formula  space group  case  functional  remark  highest optical phonon frequency at Γ [1/cm]  experimental value
zinc-blende ZnTe  -  +1.6% uniaxial strain parallel to [001]  PBE  without LO-TO splitting  168  unstrained ZnTe (zinc blende, F-43m): highest zone-centre phonon = 177 cm⁻¹ (single crystal, 300 K, off-resonance Raman)
half-Heusler YNiBi  F-43m  -  PBE  without LO-TO splitting  174  -
rock-salt magnesium oxide  -  -  r²SCAN  without LO-TO splitting  399  highest zone-centre phonon = 396 cm⁻¹ (rocksalt, single crystal, 300 K, infrared spectroscopic ellipsometry)
beta-platinum dioxide  Pnnm, orthorhombic  +2.4% equibiaxial strain in (001), other strain components zero  r²SCAN  without LO-TO splitting  658  unstrained PtO2 (α, P-3m1): highest zone-centre phonon = 560 cm⁻¹ (Eg, highest of Raman-active modes only, Raman scattering)
cubic yttrium trialuminide  Fm-3m, cubic  -  SevenNet-0 (machine-learned potential)  without LO-TO splitting  267  -
rhombohedral AlBAs₂  R3m, rhombohedral  -1.5% uniaxial strain parallel to [0001]  PET-OMAD-S (machine-learned potential)  without LO-TO splitting  636  -
cubic Na₃AgO  Pm-3m, cubic  -2.4% equibiaxial strain in (001), other strain components zero  MACE-MPA-0 (machine-learned potential)  without LO-TO splitting  324  -
tetragonal AlBP₂  P-4m2, tetragonal  -  SevenNet-0 (machine-learned potential)  without LO-TO splitting  600  -
KLaTiO4  P4/nmm  -  PBEsol  without LO-TO splitting  863  -
hexagonal ordered GaSe₀.₅S₀.₅  P-6m2, hexagonal  -  PBE+D3(BJ)  without LO-TO splitting  350  GaSe0.5S0.5 (alloy, layered hexagonal, P63/mmc): highest zone-centre phonon = 340 cm⁻¹ (Raman spectroscopy)
Ba2Ag2PAs  P-6m2  -  SevenNet-0 (machine-learned potential)  without LO-TO splitting  166  -
VNbSiN  R3m  -  PET-OMat-S (machine-learned potential)  without LO-TO splitting  562  -
tetragonal Sr₂CaTi₂O₇  I4mm, tetragonal  -  PBE  without LO-TO splitting  686  -
Al2PSb  R3m  +0.5% biaxial strain in the (0001) plane  LDA  without LO-TO splitting  419  -
hexagonal KZnCO₃F  P-6m2, hexagonal  -  PET-OMat-S (machine-learned potential)  without LO-TO splitting  1452  -
hexagonal Nb₃W₂Si₃  P6₃/mcm, hexagonal  -  MACE-MPA-0 (machine-learned potential)  without LO-TO splitting  394  -